DFT results

| compound | symmetry | system | theory | result | experiment |
|---|---|---|---|---|---|
| monoclinic SrPO3F | P2_1/c, monoclinic | - | r²SCAN | energy of formation -3.11 eV/atom | - |
| La4GaSe2S | P2/m | - | r2SCAN+rVV10 | absorption of a small sphere in water (400 to 700 nm) 25 μm²/μm³; absorption of a small sphere in water (700 to 1350 nm) 11 μm²/μm³ | - |
| delta-CsPbI3 | - | - | r2SCAN+rVV10 | bulk modulus 16 GPa | bulk modulus 14 GPa (powder, synchrotron XRD in a diamond anvil cell) |
| monoclinic CaMn4O6 | P2_1, monoclinic | - | r2SCAN+U | energy of formation -2.25 eV/atom | - |
| C2H10N2O12S4Zn3 | C2/c | - | r2SCAN+rVV10 | mean Bader charge (N) -1.14 e; mean Bader charge (H) 0.34 e; mean Bader charge (Zn) 1.38 e; mean Bader charge (C) 0.31 e; mean Bader charge (S) 2.61 e; mean Bader charge (O) -1.36 e | - |
| monoclinic K2Hg3Ta2S8 | C2, monoclinic | - | r2SCAN+rVV10 | mean Bader basin volume (K) 21.3 Å³; mean Bader basin volume (Hg) 24.7 Å³; mean Bader basin volume (Ta) 14.3 Å³; mean Bader basin volume (S) 31.3 Å³ | - |
| orthorhombic YSc2Ga4 | Immm, orthorhombic | - | r²SCAN | volume 20.4 Å³/atom | - |
| monoclinic YW2MoO8 | P2/c, monoclinic | - | r2SCAN+U | computed least direct gap 1.76 eV; computed band gap with spin-orbit coupling 1.70 eV | - |
| rhombohedral La2AgIrO6 | R-3, rhombohedral | - | r²SCAN | hole mass (in the ab plane) 10 m_e; hole mass (along c) 5.0 m_e | - |
| RbGa2Bi2 | I4/mmm | - | r2SCAN+rVV10 | mean Bader charge (Rb) 0.77 e; mean Bader charge (Ga) 0.16 e; mean Bader charge (Bi) -0.55 e | - |
| CeGaO3 | Pnma | - | r2SCAN+U | hole mass (along c) 15 m_e; hole mass (along b) 19 m_e; hole mass (along a) 25 m_e | - |
| monoclinic Na2NpHfS4 | P2/m, monoclinic | - | r²SCAN | nearest neighbours (Hf–S) 2.60 Å; nearest neighbours (Np–S) 2.78 Å; nearest neighbours (Na–S) 2.80 Å | - |
| monoclinic Y4PTeS2 | P2/m, monoclinic | - | r²SCAN | states at the Fermi level per eV per atom of its element (Y 4d) 0.60; states at the Fermi level per eV per atom of its element (P 3p) 0.067; states at the Fermi level per eV per atom of its element (Te 5s) 0.003; states at the Fermi level per eV per atom of its element (Te 5p) 0.095; states at the Fermi level per eV per atom of its element (S 3p) 0.057 | - |
| tetragonal Sr5IrSnN2 | P4/mmm, tetragonal | - | r2SCAN+rVV10 | states at the Fermi level per eV per atom of its element (Sr 4d) 0.17; states at the Fermi level per eV per atom of its element (Ir 5d) 0.066; states at the Fermi level per eV per atom of its element (Sn 5s) 0.008; states at the Fermi level per eV per atom of its element (Sn 5p) 0.095; states at the Fermi level per eV per atom of its element (N 2p) 0.027 | - |
| orthorhombic La2IrIn | Cmcm, orthorhombic | Ir-193 Moessbauer spectrometry | r²SCAN | isomer shift against Ir metal (Ir) 3.02 mm/s | - |
| triclinic C14H16NiO2P2Se4 | P-1, triclinic | - | r2SCAN+rVV10 | electrons per atom (filled shells, Ni 3d) 8.8; band centre from the valence band top (filled shells, Ni 3d) -0.96 eV; electrons per atom (filled shells, H 1s) 0.7; band centre from the valence band top (filled shells, H 1s) -6.55 eV; electrons per atom (filled shells, C 2p) 2.9; band centre from the valence band top (filled shells, C 2p) -5.83 eV | - |
| tetragonal Ta2WCr | P4/mmm, tetragonal | - | r²SCAN | states at the Fermi level per eV per atom of its element (Ta 5d) 0.47; states at the Fermi level per eV per atom of its element (W 5d) 0.70; states at the Fermi level per eV per atom of its element (Cr 3d) 1.01 | - |
| Na2Pd2NpS4 | C2/m | - | r²SCAN | net moment 0.00 μB/atom | - |
| tetragonal La2Pd4As3Te | P-4m2, tetragonal | - | r²SCAN | states at the Fermi level per eV per atom of its element (La 5d) 0.47; states at the Fermi level per eV per atom of its element (La 4f) 0.15; states at the Fermi level per eV per atom of its element (Pd 4d) 0.33; states at the Fermi level per eV per atom of its element (As 4s) 0.033; states at the Fermi level per eV per atom of its element (As 4p) 0.50; states at the Fermi level per eV per atom of its element (Te 5s) 0.064 | - |
| AgCuF6 | R-3 | - | r²SCAN | field gradient Vzz (Ag) -0.74 ×10²¹ V/m²; field gradient's asymmetry (Ag) 0.00; field gradient Vzz (Cu) -0.45 ×10²¹ V/m²; field gradient's asymmetry (Cu) 0.00; quadrupole coupling size (Cu) 2.40 MHz; highest NQR line (Cu) 1.20 MHz | - |
| orthorhombic Rb2Na3InO4 | Pnnm, orthorhombic | - | r2SCAN + spin-orbit coupling | valence spin splitting 0.00 meV; valence spin splitting coefficient α 0.00 eV Å; conduction spin splitting 0.00 meV; conduction spin splitting coefficient α 0.00 eV Å | - |
| B19 MoIr | Pmma | - | r²SCAN | colour CIELAB (L*) 80; colour CIELAB (a*) -1; colour CIELAB (b*) -4; colour CIELAB (C*) 4 | - |
| tetragonal Cu5AlGe | P4/mmm, tetragonal | - | r²SCAN | elastic constant (C11) 188 GPa; elastic constant (C12) 79.7 GPa; elastic constant (C13) 123 GPa; elastic constant (C33) 154 GPa; elastic constant (C44) 78.4 GPa; elastic constant (C66) 35.8 GPa | - |
| orthorhombic Hf3Zr2Mn | Cmmm, orthorhombic | - | r²SCAN | states at the Fermi level per eV per atom of its element (Hf 5d) 0.29; states at the Fermi level per eV per atom of its element (Zr 4d) 0.78; states at the Fermi level per eV per atom of its element (Mn 3d) 0.28 | - |